When γ-TiH [P4₂/mmc] (+1.5% isotropic strain within the (001) plane) is calculated with PET-OMAD-S (machine-learned potential), the volume is 9.8 A^3/atom.

When Te₂P₂O₉ [Cc] is calculated with DFT (PBEsol), the volume is 13.2 A^3/atom. In experiments on it, the volume is 13.21 Å³/atom (298 K, diffraction).

We ran DFT (PBE) on RhPt₂ [P3̄m1] and found that its volume is 15.1 A^3/atom.

When antiferrodistortive TiSrO₃ is calculated with PET-OMat-S (machine-learned potential), the volume is 12.2 A^3/atom. In the lab, it shows a volume of 11.84 Å³/atom (diffraction).

When RhMn₃N [Pm3̄m] (3 GPa) is calculated with PET-OMat-S (machine-learned potential), the volume is 11.7 A^3/atom.

When SnSb [P4/mmm] is calculated with DFT (PBE), the volume is 29.7 A^3/atom. Measurements on SnSb (Fm-3m) find a volume of 28.79 Å³/atom (diffraction).

We ran DFT (PBE) on ZnSiN₂ [P2₁/c] (-0.5% isotropic strain within the (001) plane) and found that its volume is 11.1 A^3/atom.

We ran optB88-vdW on Zr₃CN₂ [C2/m] (C2/m configuration, 50% heteroatomic pairs) and found that its volume is 12.6 A^3/atom.

We ran PBE+D3(BJ) on Mg₂SSe [P4̄m2] (under uniaxial strain of +0.8% in the [001] direction) and found that its volume is 24.0 A^3/atom.

When NbTaCu₂S₆ [Pmc2₁] is calculated with DFT (PBE), the volume is 20.3 A^3/atom.

When Sn₂SSe [R3̄m] is calculated with PET-MAD-S 1.6 (machine-learned potential), the volume is 26.0 A^3/atom.

When beta-MgAgSb [P4/nmm] is calculated with DFT-LDA, the volume is 20.8 A^3/atom. In the lab, MgAgSb (I-4c2) shows a volume of 22.27 Å³/atom (diffraction).

We ran DFT-LDA on TaNbCSi [Pmm2] and found that its volume is 14.0 A^3/atom.

When NbBiLi₂O₆ [R3̄] (2 GPa) is calculated with DFT (r2SCAN), the volume is 11.0 A^3/atom.

When PdNi3Ge2Si2 [Pm] (+1.6% biaxial strain in the (100) plane) is calculated with DFT-LDA, the volume is 13.2 A^3/atom.

When MoTaC₂ [R3̄m] is calculated with DFT (PBEsol), the volume is 10.6 A^3/atom.